Computed values

PBEsol gives CuHg₄As₃ (No. 187) a ρ of 10.23 g/cm^3, an average nearest-neighbor distance ⟨dNN⟩ of 2.741 Å, a unit-cell parameter a of 4.731 Å, a c lattice constant of 9.133 Å and an average distance from the Hg site to the atoms in its nearest-neighbour shell of 2.935 Å.
WC gives K₃Cl₂I (No. 187) (pressure: 8 GPa) a conduction-band effective mass of 0.49 m_0.
MACE-MPA-0 (machine-learned potential) gives an ultrathin sheet of VPt₂Te₆ an E_f of -0.3 eV atom⁻¹.
rev-vdW-DF2 predicts that an ultrathin sheet of ordered Sn₀.₅Ge₀.₅O has a VBM depth below vacuum of 5.8 eV.
r2SCAN predicts that Pb₃Hg₂S₅ (No. 12) has an average nearest-neighbor distance at the 6-coordinate S site of 2.905 Å.
PET-OMat-S+D3(BJ) (machine-learned potential) gives AlBN2 (P3m1) (at 4 GPa) a volume of 8 A^3/atom.
r2SCAN gives TiW₄Ru₅ (No. 123) (biaxial ε∥ = +1.6%, (001) plane) an electronic density of states near the Fermi level (within about 0.2 eV) of 0.838 states/eV per atom and an average in-plane stress (tensile positive) of 6.599 GPa.
SevenNet-0 (machine-learned potential) predicts that Cs-I (remark: doubtful: the result may have an error that comes from the set-up or the analysis) has a volume of 108 A^3/atom. Experimentally, Cs (Im-3m) has a volume of 111.66 Å³/atom (78 K, diffraction).
PBE gives zinc-blende GaSb (No. 216) ([001] axis strained by +1.6%, remaining dimensions unchanged) an E_strained − E_unstrained of 1.703 meV per atom and a uniaxial stress σ (positive in tension) of 1.130 GPa.
PBE+U gives Rb3GdCl6 (Fm-3m) an E_f of -2.5 eV atom⁻¹.
PBE+D3(BJ) gives TiSn3S4Se4 (P3m1) a volume of 23 A^3/atom.
PET-OMat-S (machine-learned potential) predicts that hexagonal TaB₂ has a c44 of 223.7 GPa, a Poisson's ratio (Voigt–Reuss–Hill average) of 0.221, a longitudinal wave velocity of the polycrystalline aggregate of 6.781 km s⁻¹, a vt (polycrystal) of 4.058 km s⁻¹ and a Debye temperature derived from elastic moduli of 637.7 K. In the lab, it shows a Debye temperature of 452 K (calorimetric, low-temperature heat capacity).
PBEsol predicts that ordered Sn₀.₂₅Ge₀.₂₅Si₀.₅O₂ (No. 6) (biaxial ε∥ = +1.5%, (001) plane) has a longest Si–neighbour distance in the first coordination sphere of 1.877 Å and a lattice strain Δd/d0 of the (001) planes of -1.576 %.
r2SCAN predicts that LaIrGe3 (I4mm) (at 6 GPa) has a lowest zone-center optical phonon frequency (negative if imaginary) of 100.5 cm⁻¹.
HSE06@PBE gives K₄CdP₂ (No. 166) (fixed K₄ZnP₂ cell) a calculated energy band gap of 1.5 eV.
PBE gives Mg₂ZrGeO₆ (No. 146) (remark: doubtful) a hole effective mass (harmonic mean over directions) of 1.721 m_0.
revPBE+D3(BJ) predicts that MgGeO3 (P4mm) (at 1 GPa) has a conduction-band effective mass of 0.25 m_0.
PBE predicts that ordered Si₀.₅Ge₀.₂₅Sn₀.₂₅ (No. 156) (-1.6% axial strain in the [112̄0] direction) has a volume of 25 A^3/atom.
PBE gives Ba₂ZrSnO₆ (No. 123) a volume of 15 A^3/atom.
MACE-MPA-0 (machine-learned potential) gives spinel ZnSc₂O₄ a volume of 12 A^3/atom.
PBEsol gives Ru₅Co₄Ni (No. 123) a largest on-site spin moment of 1.278 μ_B.
LDA gives ScZnInO₄ (No. 160) (+1.5% shear deformation between [0001] and [11̄00]) a conduction-band effective mass of 0.26 m_0.
MACE-MPA-0 (machine-learned potential) gives Nb8Al2C3N3 (P-3m1) a volume of 13 A^3/atom.
SevenNet-l3i5 (machine-learned potential) gives Cu₂FeGeS₄ (No. 42) (+3% shear deformation between [010] and [001]) an E_strained − E_unstrained of 1.666 meV per atom and a τ of 0.953 GPa.
PBEsol predicts that Ca2TeSeO6 (Pm) has an E_f of -2.0 eV atom⁻¹.
PBE0@PBE gives AsF₅ (No. 87) (biaxial ε∥ = -0.8%, (001) plane) a calculated energy band gap of 6.9 eV.
r2SCAN gives Heusler LiAg2Sn (Fm-3m) an electronic density of states near the Fermi level (within about 0.2 eV) of 0.228 states/eV per atom, a Fermi velocity averaged over the Fermi surface of 12.29 10⁵ m/s, a GH of 19.77 GPa, an aggregate Young's modulus Y (VRH) of 54.14 GPa, a c11 of 75.76 GPa and a c12 of 65.69 GPa.
WC gives MoCrNi₂ (No. 123) (biaxial ε∥ = +2.4%, (001) plane) (remark: doubtful) an electronic density of states near the Fermi level (within about 0.2 eV) of 1.228 states/eV per atom and a Fermi velocity averaged over the Fermi surface of 2.935 10⁵ m/s.
PBE+D3(BJ) predicts that ZrMoS4 (P-6m2) (+1.6% uniaxial strain along [0001]) has a unit-cell parameter a of 3.334 Å, a c lattice constant of 12.21 Å, a ρ of 4.455 g/cm^3, an average nearest-neighbor distance ⟨dNN⟩ of 2.485 Å, a minimum first-shell distance around Zr of 2.525 Å and a longest Zr–neighbour distance in the first coordination sphere of 2.525 Å.
MACE-MPA-0 (machine-learned potential) gives NaGa4 (I4/mmm) (-3.6% biaxial strain in the (001) plane) a lowest zone-center optical phonon frequency (negative if imaginary) of 52.44 cm⁻¹.
mBJ predicts that InGaScAlO6 (Cm) (+1.5% biaxial strain in the (001) plane) (remark: doubtful) has a hole effective mass (harmonic mean over directions) of 3.140 m_0.
PBE predicts that Pr₂CoGa₈ (No. 123) has a volume of 20 A^3/atom.